Computed values

When orthorhombic CrCl2 (Pnnm, no. 58) is calculated with r2SCAN0, the calculated bandgap is 4.93 eV.
We ran AM05 on magnetite (Fe3O4) (Fd-3m) and found that its isotropic modulus of rigidity is 57.2 GPa, its E_iso is 155 GPa, its orientation-averaged Poisson's ratio is 0.355, its C11 is 243 GPa, its C12 is 145 GPa and its C13 is 145 GPa. Experiment gives it a shear modulus of 60.3 GPa (magnetite, inverse spinel, single crystal, VRH average from single-crystal constants, GHz ultrasonic interferometry), a Young's modulus of 219 GPa (magnetite, mineral average), a Poisson's ratio of 0.26 (magnetite, isotropic polycrystalline average), a C11 of 273 GPa (magnetite, single crystal, 298 K) and a C12 of 106 GPa (magnetite, single crystal, 298 K).
We ran HSE06+D3 on zinc-blende ZnS (F-43m) and found that its optical dielectric constant is 5.15. When ZnS (F-43m) is measured, the electronic permittivity is 5.35 (zincblende).
We ran rVV10 on fcc Al and found that its C33 is 114 GPa, its C44 is 37.0 GPa and its C66 is 37.0 GPa. In the lab, it shows a C44 of 28.4 GPa (fcc, single crystal, 298 K).
When trigonal Na2SO3 (P-3, no. 147) is calculated with PBE+D3, the average volume per atom is 13.1 Å³ per atom. In the lab, Na2SO3 (P-3) shows a volume of 13.10 Å³/atom (diffraction).
When trigonal Sr3Ga3TaSi2O14 (P321, no. 150) is calculated with PBE0, the calculated minimum direct band gap is 6.65 eV.
We ran DFT (PBE) on double perovskite Ba2YTaO6 (Fm-3m, no. 225) and found that its optical dielectric constant is 4.60.
When chalcopyrite CuGaTe2 is calculated with DFT-LDA, the average volume per atom is 25.9 Å³ per atom.
We ran PBE0 on orthorhombic AgVO2(IO3)2 (Pccn, no. 56) (geometry optimized with r2SCAN) and found that its calculated bandgap is 3.48 eV.
When Nd3Ni13B2 (P6/mmm) is calculated with revPBE+D3 (remark: in its own antiferromagnetic order; 4f moments left out), the magnetization M is 0.00 μB per atom. As measured, Nd3Ni13B2 (phase not stated) has a saturation moment per atom of 0.381 μB (4.2 K, at 9 T).
We ran SCAN on monoclinic Na3AlF6 and found that its formation energy from the elements is -3.44 eV/atom. Experimentally, it has a formation enthalpy of -3297 kJ/mol (cryolite, monoclinic, 298 K).
We ran r2SCAN meta-GGA on rhombohedral ScCl3 (R-3, no. 148) and found that its formation energy from the elements is -2.45 eV/atom. When ScCl3 (R-3) is measured, the formation enthalpy is -220.8 kcal/mol (298 K).
We ran r2SCAN meta-GGA on europium iron garnet (Eu3Fe5O12) and found that its average volume per atom is 12.2 Å³ per atom. Experimentally, it has a volume of 12.20 Å³/atom (diffraction).
When tetragonal ThOTe (P4/nmm, no. 129) is calculated with LAK (remark: it relaxed far from the starting structure), the unit-cell edge length a is 4.071 Å and the c-axis lattice parameter is 9.407 Å. Experiment gives ThOTe (P4/nmm) a = 4.118, c = 7.549 Å (PbFCl type).
We ran r2SCAN0 on tetragonal Fe2As (P4/nmm, no. 129) and found that its formation energy from the elements is -0.13 eV/atom.
We ran an optimally tuned hybrid with spin-orbit coupling on tetragonal BiOBr (P4/nmm, no. 129) (structure from r2SCAN with the rVV10 vdW correction) and found that its calculated minimum direct band gap is 3.49 eV. When it is measured, the smallest direct gap is 3.0 eV (293 K, optical absorption).
We ran vdW-DF-cx on tetragonal Rh2VSn (I4/mmm, no. 139) and found that its unit-cell edge length a is 4.027 Å and its c-axis lattice parameter is 7.339 Å. When it is measured, a = 4.062, c = 7.291 Å (tetragonally distorted Heusler).
When orthorhombic GdPt (Pnma, no. 62) is calculated with r2SCANh, the spin moment at the Gd site is 7.08 Bohr magnetons.
When tetragonal Sm2Ti2O5S2 (I4/mmm, no. 139) is calculated with r2SCAN0, the average volume per atom is 15.1 Å³ per atom. Measurements on Sm2Ti2O5S2 (I4/mmm) find a volume of 15.22 Å³/atom (diffraction).
We ran B3LYP on hexagonal Laves phase CaMg2 and found that its unit-cell edge length a is 6.210 Å and its c-axis lattice parameter is 10.261 Å. When CaMg2 (P63/mmc) is measured, a = 6.239, c = 10.146 Å (hexagonal).
When orthorhombic SiS2 is calculated with PBE0, the unit-cell edge length a is 6.277 Å, the length of lattice vector b is 10.973 Å and the c-axis lattice parameter is 5.558 Å. When it is measured, a = 5.564 Å (structure determination, on the paper's own axes).
We ran BLYP on monoclinic LiV3O8 (P21/m, no. 11) (remark: the highest polar mode's) and found that its zone-centre transverse optical phonon frequency is 994 1/cm.
When orthorhombic BaDy2CuO5 (Pnma, no. 62) is calculated with r2SCAN+D3, with PBEsol+U's ε∞, the static dielectric constant is 17.7. Measurements on it find a static permittivity of 14.9 (ceramic, microwave frequency).
We ran BEEF-vdW, with its ensemble's spread on cubic ZrIr (Pm-3m, no. 221) and found that its formation energy from the elements is -0.80 eV/atom.